Crystal & Space group & System & lab value & Method & Computed minimum direct band gap [eV] \\
\hline
cubic BAs & F-43m & +2.4% biaxial strain in the (110) plane & unstrained BAs (zinc blende, F-43m): smallest direct gap 4.12 eV (300 K, spectroscopic ellipsometry) & DFT (PBEsol) & 2.786 \\
AlIn$_{2}$PSb$_{2}$ & I-4m2 & at the lattice parameters of Ga$_{2}$AlPSb$_{2}$ & - & DFT (PBEsol) & 0.653 \\
rhombohedral lanthanum aluminate & - & at p = 3 GPa & LaAlO3 (perovskite, R-3c) at ambient pressure: band gap 5.6 eV & HSE06@PBE & 5.726 \\
w-boron nitride & - & - & BN (hexagonal (layered), P63/mmc): smallest direct gap 6.42 eV (film, 300 K, photocurrent excitation spectroscopy) & PBE0 & 10.70 \\